First-principles data

Q: What does HSE06 hybrid DFT give for Sn3Ge5Si6 (space group P1)?
A: The theoretical widest gap near the Fermi level is 0.346 eV and the theoretical gap between filled and empty levels is 0.346 eV.

Q: What does optB88-vdW give for P substituting for Se in MgSe (space group P42/mnm) (1 in 16)?
A: The theoretical widest gap near the Fermi level is 1.836 eV and the theoretical gap between filled and empty levels is 0.450 eV.
When undoped MgSe (zinc blende, F-43m) is measured, the band gap is 4.05 eV (300 K).

Task: estimate the DFT (PBEsol) result for Ge_P (site 1 of 8) in ordered In0.625Al0.375P (space group Cm) (1 in 16) (remark: doubtful: the moment doesn't fit the electron count, so bands are partly filled on this k-mesh).
Answer: theoretical widest gap near the Fermi level 0.706 eV and theoretical gap between filled and empty levels 0.000 eV

Task: estimate the r2SCAN+D3(BJ) result for Hg_Ag in AgCN4H4 (space group P-1) (1 in 4).
Answer: theoretical widest gap near the Fermi level 2.074 eV and theoretical gap between filled and empty levels 0.000 eV

Q: What does HSE06 hybrid DFT give for a neutral O vacancy (4-fold site) in RbFeS2O8 (space group P-3) (36-atom cell) (remark: not the ground state)?
A: The theoretical widest gap near the Fermi level is 2.828 eV, the theoretical gap between filled and empty levels is 2.828 eV, the net spin moment of the cell is 15 μB and the largest spin moment on one atom is 4.222 μB.

Task: estimate the DFT (PBEsol) result for Sn substituting for Ga (6-fold site) in Ga2GeO5 (space group Pnnm) (1 in 8).
Answer: theoretical widest gap near the Fermi level 2.105 eV and theoretical gap between filled and empty levels 0.000 eV

Task: estimate the AM05+U result for Cd_Cu in stannite copper zinc tin selenide (1 in 8).
Answer: theoretical widest gap near the Fermi level 0.348 eV and theoretical gap between filled and empty levels 0.000 eV
As measured, undoped Cu2ZnSnSe4 (tetragonal (kesterite or stannite), I-4) has a band gap of 0.95 eV (300 K, spectroscopic ellipsometry).

Task: estimate the GW (G0W0 from PBEsol) result for Li2NbVSe4 (space group P-6m2).
Answer: theoretical widest gap near the Fermi level 0.714 eV and theoretical gap between filled and empty levels 0.714 eV

Task: estimate the HSE06 hybrid DFT result for F substituting for O (site 1 of 2) in CdBi2PbO6 (space group R3) (1 in 24) (remark: doubtful: the cells may differ in a second way, such as a distortion that only some of them made, so their differences needn't come from the stated change).
Answer: theoretical widest gap near the Fermi level 1.159 eV and theoretical gap between filled and empty levels 1.159 eV

Task: estimate the DFT (PBEsol) result for v_Bi^0 in Cd2AlBiO6 (space group R3) (40-atom cell) (remark: doubtful).
Answer: theoretical widest gap near the Fermi level 0.200 eV

Task: estimate the OFR2 result for F_O (3-fold site) in NiZnGeO4 (space group Cmcm) (12.5% F) (remark: not the ground state; doubtful: the moment doesn't fit the electron count, so bands are partly filled on this k-mesh).
Answer: theoretical widest gap near the Fermi level 0.376 eV and theoretical gap between filled and empty levels 0.000 eV

Task: estimate the GW (G0W0 from r2SCAN) result for Ru_Ti in beta-aluminium titanate (1 in 6).
Answer: theoretical widest gap near the Fermi level 2.246 eV and theoretical gap between filled and empty levels 2.246 eV

Task: estimate the HSE06+D3(BJ) result for Pb_Ga (site 1 of 8) in Ga8TeSe5S2 (space group Pm) (1 in 32).
Answer: theoretical widest gap near the Fermi level 0.964 eV and theoretical gap between filled and empty levels 0.000 eV

Q: What does DFT-LDA give for In8Te3Se3S2 (space group Pm)?
A: The theoretical widest gap near the Fermi level is 0.271 eV and the theoretical gap between filled and empty levels is 0.271 eV.

Task: estimate the PBEsol+D3(BJ) result for Li_i^0 in Ga2Al4AsSb5 (space group Pmm2) (24-atom cell).
Answer: theoretical widest gap near the Fermi level 0.523 eV and theoretical gap between filled and empty levels 0.000 eV

Task: estimate the GW (G0W0 from HSE06) result for ordered Sn0.5Ge0.0625Si0.4375 (space group P-4).
Answer: theoretical widest gap near the Fermi level 0.548 eV and theoretical gap between filled and empty levels 0.548 eV

Task: estimate the r2SCAN+SOC result for Te_I in NaICl2 (space group R-3m) (1 in 7) (remark: doubtful).
Answer: theoretical widest gap near the Fermi level 0.447 eV

Q: What does r2SCAN+rVV10 give for Bi_Zn in zinc telluride (1 in 27)?
A: The theoretical widest gap near the Fermi level is 1.454 eV and the theoretical gap between filled and empty levels is 0.000 eV.
In the lab, undoped ZnTe (F-43m) shows a band gap of 2.2 eV (approximate).

Q: What does r2SCAN+SOC give for O substituting for N (site 1 of 3) in Mg2TiSiN4 (space group Pmn21) (1 in 16)?
A: The theoretical widest gap near the Fermi level is 2.652 eV and the theoretical gap between filled and empty levels is 0.380 eV.

Task: estimate the HSE06 hybrid DFT result for Pd_Cu in velikite (Cu2HgSnS4) (1 in 10).
Answer: theoretical widest gap near the Fermi level 0.282 eV and theoretical gap between filled and empty levels 0.000 eV
Experiment gives undoped Cu2HgSnS4 (I-42m) a band gap of 0.9 eV (powder, diffuse reflectance).

Q: What does HSE06 hybrid DFT give for S_i^0 in Ba3OS2 (space group P-3m1) (24-atom cell)?
A: The theoretical widest gap near the Fermi level is 3.083 eV and the theoretical gap between filled and empty levels is 3.083 eV.

Q: What does HSE06 hybrid DFT give for YScAlN3 (space group P3m1)?
A: The theoretical widest gap near the Fermi level is 1.035 eV and the theoretical gap between filled and empty levels is 1.035 eV.

Q: What does HSE06 hybrid DFT give for stannite-type copper zinc tin sulfide?
A: The theoretical widest gap near the Fermi level is 1.210 eV and the theoretical gap between filled and empty levels is 1.210 eV.

Q: What does r2SCAN meta-GGA give for Cu substituting for Au in CsCl-type CsAu (space group Pm-3m) (1 in 16)?
A: The theoretical widest gap near the Fermi level is 1.089 eV and the theoretical gap between filled and empty levels is 1.089 eV.
When undoped CsAu (CsCl type, Pm-3m) is measured, the optical gap is 2.6 eV (298 K).

Task: estimate the DFT-LDA result for Hf_Bi in monoclinic Ba2BiSbO6 (1 in 4).
Answer: theoretical widest gap near the Fermi level 1.852 eV and theoretical gap between filled and empty levels 0.000 eV

Q: What does HSE06 hybrid DFT give for InGa3Al4As8 (space group Pm)?
A: The theoretical widest gap near the Fermi level is 1.564 eV and the theoretical gap between filled and empty levels is 1.564 eV.

Q: What does HSE06 hybrid DFT give for In2Al5As6Sb (space group Cm)?
A: The theoretical widest gap near the Fermi level is 1.692 eV and the theoretical gap between filled and empty levels is 1.692 eV.

Q: What does HSE06 hybrid DFT give for In_i^0 in Ba3InSe4Cl (space group I4/mcm) (36-atom cell) (remark: doubtful: a missing or small moment may come from starting with too little spin, or none)?
A: The theoretical widest gap near the Fermi level is 1.397 eV and the theoretical gap between filled and empty levels is 0.000 eV.

Task: estimate the r2SCAN meta-GGA result for Li_Bi in rhombohedral BFO (1 in 8).
Answer: theoretical widest gap near the Fermi level 0.818 eV and theoretical gap between filled and empty levels 0.818 eV

Q: What does HISS give for beta-YDS (space group C2/m)?
A: The theoretical widest gap near the Fermi level is 7.546 eV and the theoretical gap between filled and empty levels is 7.546 eV.

Q: What does DFT-LDA give for Sb_Bi in ScPb2BiO6 (space group P21/c) (1 in 4)?
A: The theoretical widest gap near the Fermi level is 1.292 eV and the theoretical gap between filled and empty levels is 1.292 eV.

Q: What does SCAN+rVV10 give for a neutral Te-on-S antisite in Ca3STe2 (space group P63/mmc) (36-atom cell)?
A: The theoretical widest gap near the Fermi level is 1.904 eV and the theoretical gap between filled and empty levels is 1.904 eV.